First-principles data

In experiments on NaAlGe (P4/nmm), a = 4.164, c = 7.427 Å (diffraction). When NaAlGe in P4/nmm is calculated with PBE+D3, the lattice constant a is 4.118 Å and the lattice constant c is 7.275 Å.
Experiment gives Sn2P2Se6 (P21/c) a = 6.808, b = 7.682, c = 11.667 Å (single crystal, 293 K, single-crystal X-ray diffraction, on the paper's own axes). When Sn2P2Se6 in P21/c is calculated with B3LYP (remark: it relaxed far from the starting structure), the lattice constant a is 7.080 Å, the lattice constant b is 8.421 Å, the lattice constant c is 12.487 Å and the cell angle β is 124.13 degrees.
Measurements on ZnF2 (P42/mnm) find a = 4.703, c = 3.133 Å (tetragonal). We ran r2SCAN meta-GGA on rutile ZnF2 in P42/mnm and found that its lattice constant a is 4.705 Å and its lattice constant c is 3.128 Å.
In experiments on SnCuRh2 (Fm-3m), a = 6.146 Å (Heusler). We ran r2SCAN meta-GGA on Heusler SnCuRh$_{2}$ and found that its lattice constant a is 6.158 Å.
Experiment gives LiBO2 (P21/c) a = 5.853, b = 4.346 Å (monoclinic, infinite BO2 chains, single crystal, P2_1/c setting, single-crystal XRD, on the paper's own axes). When LiBO2 in P21/c is calculated with LAK, the lattice constant a is 5.798 Å, the lattice constant b is 4.361 Å, the lattice constant c is 6.438 Å and the cell angle β is 114.33 degrees.
When GdFe2 (Fd-3m) is measured, a = 7.43 Å (MgCu2 type, powder, X-ray diffraction). We ran r2SCAN+D3 on C15 GdFe2 in Fd-3m and found that its lattice constant a is 7.338 Å.
Experiment gives Ba2GdInSe5 (Cmc21) a = 4.269, b = 18.79, c = 13.269 Å (153 K, diffraction, on the paper's own axes). We ran RPBE on Ba2GdInSe5 in Cmc21 and found that its lattice constant a is 4.373 Å, its lattice constant b is 19.628 Å and its lattice constant c is 13.700 Å.
In experiments on ZrCr2 (Fd-3m), a = 7.204 Å (C15). We ran vdW-DF3-opt2 on C15 ZrCr2 in Fd-3m and found that its lattice constant a is 7.082 Å.
In experiments on ZnGeAs2 (I-42d), a = 5.672, c = 11.153 Å (chalcopyrite, 298 K). When chalcopyrite ZnGeAs$_{2}$ is calculated with revPBE, the lattice constant a is 5.796 Å and the lattice constant c is 11.438 Å.
We ran DFT-LDA on monoclinic BaKB$_{5}$O$_{9}$ in #14 and found that its lattice constant a is 6.604 Å, its lattice constant b is 14.234 Å, its lattice constant c is 8.278 Å and its cell angle β is 104.71 degrees.
In the lab, Ga3Nd3Ge2O10S3 (P-62c) shows a = 10.016, c = 7.337 Å (hexagonal, single crystal). When hexagonal Ga$_{3}$Nd$_{3}$Ge$_{2}$O$_{10}$S$_{3}$ in #190 is calculated with MS2, the lattice constant a is 10.053 Å and the lattice constant c is 7.330 Å.
Experiment gives PbCsCl3 (Pm-3m) a = 5.605 Å (perovskite, high-temperature form, above 47 C). We ran PBE0 on cubic perovskite PbCsCl$_{3}$ and found that its lattice constant a is 5.705 Å.